{"compound": "Sc4As3Se", "space_group": "Cmmm, no. 65", "method": "DFT-PBEsol", "average DOS within approximately ±0.2 eV of the Fermi level [states/eV per atom]": 0.240, "Hill-averaged shear modulus G_H [GPa]": 60.53, "Hill-averaged Young's modulus [GPa]": 149.1, "Poisson's ratio ν_H in the Hill approximation": 0.232, "longitudinal acoustic velocity (polycrystalline average) [km s⁻¹]": 5.840, "v_t (polycrystal) [km s⁻¹]": 3.452}
{"compound": "YAlCO", "space_group": "P63mc, no. 186", "method": "TPSSh", "V/N [A^3/atom]": 13}
{"compound": "BaSnN2", "space_group": "P4/nmm, no. 129", "method": "HISS", "theoretical E_g^dir [eV]": 1.643}
{"compound": "B20 chromium monogermanide", "method": "hybrid DFT (HSE06)", "remark": "doubtful; without LO-TO splitting", "highest phonon wavenumber at q = 0 (without LO–TO splitting) [1/cm]": 231}
{"compound": "Li3Ti3Ir3SnSi2", "space_group": "Imm2, no. 44", "method": "DFT-PBEsol", "lowest q = 0 optical phonon frequency ν_opt (minus sign if imaginary) [1/cm]": 97.54}
{"compound": "ordered CuAlTeSe0.5S0.5", "space_group": "P1, no. 1", "method": "r²SCAN+D3(BJ)-ATM", "electron effective mass [m_e]": 0.18}
{"compound": "corundum-type diindium trioxide", "space_group": "R-3c, no. 167", "system": "+1.5% biaxial strain in (11-20), no Poisson relaxation", "lab value": "unstrained In2O3 (cubic bixbyite, Ia-3): band gap 2.7 eV (single crystal, photoemission)", "method": "hybrid DFT (HSE06)", "theoretical E_g^dir [eV]": 2.517}
{"compound": "Lu2InS", "space_group": "R-3m", "method": "PET-OMat-S (machine-learned potential)", "V/N [A^3/atom]": 23}
{"compound": "SrTiPt2Ga", "space_group": "I-4m2, no. 119", "method": "DFT-PBEsol", "average DOS within approximately ±0.2 eV of the Fermi level [states/eV per atom]": 0.992, "Hill-averaged shear modulus G_H [GPa]": 27.42, "Hill-averaged Young's modulus [GPa]": 76.07, "elastic stiffness c11 [GPa]": 123.9, "elastic stiffness c12 [GPa]": 102.2, "elastic stiffness c13 [GPa]": 97.52}
{"compound": "monoclinic diarsenic triselenide", "space_group": "P21/c, no. 14", "lab value": "volume 25.93 Å³/atom (diffraction)", "method": "r²SCAN+D3(BJ)", "V/N [A^3/atom]": 26}
{"compound": "Cu2MoBr6", "space_group": "R-3, no. 148", "system": "-2.4% biaxial strain parallel to (0001)", "method": "DFT (LDA)", "average DOS within approximately ±0.2 eV of the Fermi level [states/eV per atom]": 0.467, "spin polarization P close to the Fermi level [%]": 99.63, "largest atomic spin magnetic moment [μB]": 2.035}
{"compound": "SrAgO2", "space_group": "C2/m, no. 12", "method": "DFT (LDA)", "theoretical E_g^dir [eV]": 0.845}
{"compound": "fergusonite lanthanum orthoniobate", "lab value": "static permittivity 20 (ceramic, at microwave frequency)", "method": "DFT-PBEsol", "low-frequency dielectric constant": 24}
{"compound": "ordered Ti3Mo1.5W0.5Al", "space_group": "I4mm, no. 107", "method": "DFT-PBEsol", "average DOS within approximately ±0.4 eV of the Fermi level [states/eV per atom]": 1.000, "Hill-averaged shear modulus G_H [GPa]": 50.09, "Hill-averaged Young's modulus [GPa]": 135.8, "highest zone-center phonon frequency of the computed cell [1/cm]": 332.2, "enthalpy of mixing ΔH_mix from the P4/mmm end members Ti3Mo2Al and Ti3W2Al [meV/atom]": 0.730, "Poisson's ratio ν_H in the Hill approximation": 0.355}
{"compound": "SrTaP2O8", "space_group": "C2/m", "method": "r²SCAN+D3(BJ)-ATM", "average DOS within approximately ±0.4 eV of the Fermi level [states/eV per atom]": 0.318}
{"compound": "AlGeTe3", "space_group": "P-31m, no. 162", "method": "r²SCAN+rVV10", "remark": "doubtful", "electron effective mass [m_e]": 0.40}
{"compound": "In6BiPt3", "space_group": "Cm, no. 8", "method": "DFT (r2SCAN)", "average DOS within approximately ±0.4 eV of the Fermi level [states/eV per atom]": 0.334, "highest zone-center phonon frequency of the computed cell [1/cm]": 207.0}
{"compound": "CdBe3S3Se", "space_group": "Pmm2, no. 25", "system": "under uniaxial strain of -3% in the [100] direction", "method": "DFT (LDA)", "remark": "without LO-TO splitting", "highest phonon wavenumber at q = 0 (without LO–TO splitting) [1/cm]": 638}
{"compound": "ordered In0.25Ga0.25Al0.5P", "space_group": "Amm2, no. 38", "system": "+0.5% biaxial strain parallel to (001)", "method": "hybrid DFT (HSE06)", "theoretical bandgap [eV]": 2.2}
{"compound": "Hf2TiS4Se2", "space_group": "Cm, no. 8", "method": "r²SCAN+D3(BJ)", "ΔH_f [eV atom⁻¹]": -1.7}
{"compound": "Sr2ScAlO6", "space_group": "Fm-3m", "method": "PET-OMAD-S (machine-learned potential)", "V/N [A^3/atom]": 12}
{"compound": "ZrRu2Sn", "space_group": "Fm-3m, no. 225", "system": "+1% biaxial strain parallel to (001)", "method": "DFT (r2SCAN)", "density [g/cm³]": 10.14, "nearest-neighbor distance averaged over all atoms [Å]": 2.798, "shortest Zr nearest-neighbour distance [Å]": 2.798, "longest Zr bond length in the first coordination shell [Å]": 2.798, "strain perpendicular to the (001) plane [%]": -0.694}
{"compound": "ordered Hg0.5Zn0.5SnSb2", "space_group": "I-4, no. 82", "method": "DFT-PBEsol", "ΔH_f [eV atom⁻¹]": 0.0}
{"compound": "ordered In0.5Al0.5P0.5Sb0.5", "space_group": "R3m, no. 160", "system": "-3.6% biaxial strain in (0001), no Poisson relaxation", "method": "vdW-DF-C09", "average DOS within approximately ±0.2 eV of the Fermi level [states/eV per atom]": 0.128}
{"compound": "Ca2Co3Pt", "space_group": "R-3m", "method": "DFT (LDA)", "remark": "doubtful", "ΔH_f [eV atom⁻¹]": -0.2}
{"compound": "RbAu2PSe4", "space_group": "I222, no. 23", "method": "hybrid DFT (HSE06)", "remark": "without LO-TO splitting", "highest phonon wavenumber at q = 0 (without LO–TO splitting) [1/cm]": 439}
{"compound": "Cr2Mn", "space_group": "Cmcm, no. 63", "system": "-1.6% biaxial strain parallel to (010)", "method": "CHGNet 0.3.0 (machine-learned potential)", "remark": "without LO-TO splitting", "highest phonon wavenumber at q = 0 (without LO–TO splitting) [1/cm]": 212}
{"compound": "RbK2I3", "space_group": "P-3m1, no. 164", "method": "DFT-PBEsol", "lowest q = 0 optical phonon frequency ν_opt (minus sign if imaginary) [1/cm]": 40.10, "average electronic part of the relative permittivity": 2.924, "directionally averaged long-wavelength refractive index": 1.710, "n_e − n_o": 0.002}
{"compound": "LaPdPt4", "space_group": "Cmmm", "system": "on the lattice of LaPdNi4", "method": "DFT-PBEsol", "lowest q = 0 optical phonon frequency ν_opt (minus sign if imaginary) [1/cm]": -88.30}
{"compound": "NbAl", "space_group": "Fd-3m, no. 227", "method": "HSE12", "lowest q = 0 optical phonon frequency ν_opt (minus sign if imaginary) [1/cm]": 217.4}
{"compound": "Cu4SnSb", "space_group": "C2/m, no. 12", "system": "lattice parameters set to Au4SnSb values", "method": "DFT-PBEsol", "nearest-neighbor distance averaged over all atoms [Å]": 2.595, "average Cu-site bond length (8 nearest neighbors) [Å]": 2.897}
{"compound": "SnIn2Te4", "space_group": "R-3m, no. 166", "method": "r²SCAN+rVV10", "ΔH_f [eV atom⁻¹]": -0.3}